Formula  Symmetry  System  Functional  Remark  Calculated bandgap energy [eV]  experiment
C18H8N4Se2  C2/m  at 1 GPa  HSE06+D3(BJ)  -  0.00  -
NbMoO5  P4/n  on the lattice of VMoO5  GGA-PBEsol  -  0.00  -
monoclinic C2H4N2Se2  P2_1/c  P = 1 GPa  HSE06+D3  -  2.68  -
trigonal ordered GaTe0.5Se0.5  P-3m1  -  HSE06+D3(BJ)  -  1.32  GaTe0.5Se0.5 (alloy, monoclinic, C2/m): band gap 1.8 eV (nanostructure, photoluminescence)
21R-silicon carbide  R3m  [1-100], [0001] shear strain component = +2.25%  HSE  -  2.66  unstrained SiC (21R, R3m): band gap 2.86 eV (4.2 K, indirect, exciton gap (exciton binding energy not added))
orthorhombic In2CuMnS4  Fmm2  -  HSE  -  0.00  -
trigonal NbSn3Se8  P-3m1  -  rev-vdW-DF2  -  0.00  -
tetragonal Rb2VBr5  I4mm  -2.4% strain along [001], no Poisson relaxation  GGA-PBEsol  -  0.00  -
trigonal BaSr2Ti3O9  P-3m1  uniaxial strain ∥ [11-20]: +1.6%  mBJ  -  2.69  -
orthorhombic MgRuCuZn  Pmmm  -  r²SCAN  -  0.00  -
trigonal MgHg5S2Te4  P3m1  -1.2% (0001) biaxial strain  HSE  -  0.00  -
Hf4NbWN6  Amm2  -  rev-vdW-DF2  -  0.00  -
rhombohedral Cr2Co3Sn2  R3m  -1% (0001) biaxial strain  r²SCAN  doubtful  0.00  -
ZrMo2O8  P-3m1  -  DD-RSH-CAM  -  6.21  -
tetragonal LaPtAuAl2  P4/nmm  -  r²SCAN  -  0.00  -
Mg4BC  P3m1  -  r²SCAN  -  0.00  -
trigonal Mo2VSe2Te4  P3m1  +1% (0001) biaxial strain  HSE  -  0.00  -
monoclinic SbAsTe3  P2_1/m  -  HSE12  -  0.62  -
monoclinic AsS2  C2  -  rev-vdW-DF2  doubtful: it relaxed to a cell whose proportions differ from the given one's by over 8%  1.32  -
trigonal indium selenide bromide  P3m1  -  HSE06+D3  -  2.61  -
orthorhombic MoCr3  Cmcm  -  LDA  -  0.00  -
Fe5Co4Pt  P4/mmm  +1.2% uniaxial strain along [001]  LDA  -  0.00  -
orthorhombic Sr2Ba2SiGe  Imma  -  GGA-PBEsol  -  0.00  -
orthorhombic silver tetrathiophosphate  Pmn2_1  uniaxial strain ∥ [010]: -2.4%  Hartree-Fock  -  9.21  unstrained Ag3PS4 (Pmn21): band gap 2.43 eV (powder, diffuse reflectance)